Computed values

We ran DFT-PBE on antiperovskite Mn3GaC (space group Pm-3m) (on the lattice of Mn3GaN) and found that its net magnetic moment is 0.8 μB/atom. In experiments on unstrained Mn3GaC (Pm-3m), the saturation moment per atom is 0.6622 μB (powder, in a saturating field, 4.2 K, high-field magnetisation).

We ran WC on CuCrO₂ (cuprous chromite) (space group R-3m) (remark: not the ground state) and found that its net magnetic moment is 0.8 μB/atom.

We ran DFT-PBEsol on RuCo3Si4 (space group R3) (+1.5% biaxial strain in the (0001) plane) and found that its net magnetic moment is 0.0 μB/atom.

When LaGdB₁₂ (space group Fm-3m) (+2% uniaxial strain along [110], other dimensions held) is calculated with DFT-PBEsol, the net magnetic moment is 0.5 μB/atom.

We ran DFT-PBEsol on La2RuAlO6 (space group I4/m) (-1% biaxial strain in the (001) plane) and found that its net magnetic moment is 0.1 μB/atom.

We ran PBE+U on RbNaMnO₂ (space group Cccm) and found that its net magnetic moment is 0.0 μB/atom.

We ran DFT-PBE on IrCo₂ (space group P3m1) (+1% uniaxial strain along [1-100], other dimensions held) and found that its net magnetic moment is 0.0 μB/atom.

When FeMo (space group Pm-3m) is calculated with vdW-DF-cx, the net magnetic moment is 0.9 μB/atom.

When PtNi₂ (space group P-3m1) is calculated with DFT (LDA), the net magnetic moment is 0.5 μB/atom.

We ran DFT-PBEsol on MnTe (manganese telluride) (space group P6₃/mmc) (+2.25% shear strain between [0001] and [11-20]) and found that its net magnetic moment is 0.0 μB/atom.

We ran PW91 on ZrCrN₂ (space group P4/mmm) and found that its net magnetic moment is 0.7 μB/atom.

We ran DFT-PBEsol on Li₂MnSiO₄ (lithium manganese silicate) (space group Fmm2) (-1% biaxial strain in the (100) plane) and found that its net magnetic moment is 0.0 μB/atom.

When CdMn2SnO6 (space group R3) is calculated with BLYP, the net magnetic moment is 0.8 μB/atom.

When AgIr₃Ni₂ (space group P3m1) (on the lattice of RuIr3Ni2) is calculated with DFT-PBEsol (remark: doubtful: the run may have ended in a false, metastable or unconverged electronic or spin state), the net magnetic moment is 0.0 μB/atom.

When HgCo₅O₆ (space group P3m1) (at 8 GPa) is calculated with DFT-PBE, the net magnetic moment is 1.1 μB/atom.

When BiFeO₂S (space group P4mm) (+1.5% uniaxial strain along [110]) is calculated with DFT-PBE, the net magnetic moment is 0.0 μB/atom.

When Co₃ZnC (space group Pm-3m) is calculated with PW91, the net magnetic moment is 0.0 μB/atom.

We ran r2SCAN+rVV10 on Ca₂TiFeO₆ (space group P4/mmm) and found that its net magnetic moment is 0.3 μB/atom.

When Mn₃CoNi₈ (space group P4/mmm) (+1.12% shear strain between [001] and [100]) is calculated with DFT (LDA), the net magnetic moment is 0.9 μB/atom.

We ran DFT-HSE06 on InBiCr₂O₆ (space group R3) and found that its net magnetic moment is 0.6 μB/atom.

We ran DFT-HSE06 on Pb₂TiRuO₆ (space group P4/mmm) (remark: doubtful: a missing or small moment may come from starting with too little spin, or none) and found that its net magnetic moment is 0.0 μB/atom.

When Hf₆TaCo₃C₈ (space group P6/mmm) is calculated with DFT-PBE, the net magnetic moment is 0.2 μB/atom.

When ramsdellite manganese dioxide is calculated with DFT-r2SCAN, the net magnetic moment is 0.0 μB/atom.

When Ruddlesden-Popper Sr₂MnO₄ (+1.6% biaxial strain in the (001) plane) is calculated with r2SCAN+rVV10, the net magnetic moment is 0.0 μB/atom.